Calculated properties

* Ruddlesden-Popper Ba₃Zr₂S₇(100) slab (space group #139), Ba₃Zr₂S₇ termination above Ba₃Zr₂S₇, from the bulk band edges: r²SCAN+rVV10 E_vac − E_VBM 4.96 eV
* ordered In₀.₂₅Al₀.₇₅P(110) slab (space group #215), InAlP₂ termination above P, from the bulk band edges: r2SCAN meta-GGA E_vac − E_VBM 5.77 eV
* yttrium iron chromium oxide (Y₂FeCrO₆) (space group #14), (101̄) face, 2 O termination above O, from the bulk band edges: r²SCAN+U E_vac − E_VBM 5.22 eV
* intermetallic Ti₂Pd₂InBi(101) slab (space group #122), half a plane of Pd termination above TiBi, Pd and TiIn, from the bulk band edges: HSE06 hybrid DFT E_vac − E_VBM 4.33 eV
* lithium oxide (Li₂O) (space group #225), (110) face, Li₂O termination above Li₂O, from the bulk band edges: HSE06 hybrid DFT E_vac − E_VBM 5.85 eV
* Y₄TiO₄Se₄(001) slab (space group #12), O termination above 2 Y, from the bulk band edges: HSE06 hybrid DFT E_vac − E_VBM 5.15 eV
* CuAl₂Si₂O₇F₂(010) slab (space group #62), F termination above Al, from the bulk band edges: HSE06 hybrid DFT E_vac − E_VBM 10.84 eV
* wurtzite ZnO(112̄0) slab, ZnO termination above ZnO, from the bulk band edges: r2SCAN meta-GGA E_vac − E_VBM 6.19 eV [lab value: ZnO (P63mc): ionisation energy = 7.7 eV (hole-blocking layer, quoted as HOMO level)]
* cobalt gold sulfide (CoAuS₂) (space group #166), (011̄2) face, S termination above CoAu, from the bulk band edges: HSE06 hybrid DFT E_vac − E_VBM 5.91 eV
* Ba2Cu2HfSe5 (space group C2/m), (010) surface, ending in Ba2Cu2HfSe5 over Ba2Cu2HfSe5, from the bulk band edges: HSE06 hybrid DFT E_vac − E_VBM 4.28 eV
* calcium lanthanum platinum oxide (CaLa₂PtO₆) (space group #14), (010) face, O termination above O and La, from the bulk band edges: r2SCAN meta-GGA E_vac − E_VBM 5.00 eV
* RuSbAs (space group Pmn21), (011) surface, ending in half a plane of Sb over Sb and Ru, from the bulk band edges: HSE06 hybrid DFT E_vac − E_VBM 5.00 eV
* ordered ZnSnAs₀.₅P₁.₅(201̄) slab (space group #5), half a plane of As termination above Sn, from the bulk band edges: HSE06 hybrid DFT E_vac − E_VBM 5.04 eV
* chalcopyrite ZnSnP₂(001) slab, half a plane of P termination above ZnSn, from the bulk band edges: HSE06 hybrid DFT E_vac − E_VBM 5.65 eV [lab value: ZnSnP2 (I-42d): ionisation energy = 5.2 eV]
* scheelite-type HfSiO4 (space group I41/a), (110) surface, ending in 2 O over HfSi, from the bulk band edges: r2SCAN meta-GGA E_vac − E_VBM 7.88 eV
* Bi₂Cu₂O₂TeSe(101) slab (space group #99), Bi termination above Cu, from the bulk band edges: HSE06 hybrid DFT E_vac − E_VBM 3.92 eV
* titanium iron nickel antimonide (Ti₂FeNiSb₂) (space group #160), (0001) face, Sb termination above Ni, from the bulk band edges: r2SCAN meta-GGA E_vac − E_VBM 5.15 eV
* AgCuZnSiTe₄(001) slab (space group #82), Cu (out of AgCu) termination above 2 Te, from the bulk band edges: HSE06 hybrid DFT E_vac − E_VBM 4.86 eV
* UO₂(IO₃)₂(001) slab (space group #14), O termination above I, half a plane of O and O, from the bulk band edges: r2SCAN meta-GGA E_vac − E_VBM 7.15 eV
* ScVO₂(SeO₃)₂(001) slab (space group #14), O₂Se termination above O, from the bulk band edges: r2SCAN meta-GGA E_vac − E_VBM 7.20 eV
* ordered SiSe₁.₅S₀.₅(201̄) slab (space group #8), Se termination above Se and 2 Si, from the bulk band edges: r²SCAN+rVV10 E_vac − E_VBM 5.84 eV
* samarium magnesium hydride (SmMg₂H₇) (space group #92), (101) face, H termination above 2 H, from the bulk band edges: HSE06 hybrid DFT (remark: 4f levels left out) E_vac − E_VBM 6.05 eV
* barium zinc oxide (BaZnO₂) (space group #63), (130) face, Zn termination above Ba, from the bulk band edges: r2SCAN meta-GGA E_vac − E_VBM 3.73 eV
* barium copper sulfide (BaCu₄S₃) (space group #63), (150) face, half a plane of Cu termination above BaS₃, from the bulk band edges: HSE06 hybrid DFT E_vac − E_VBM 4.19 eV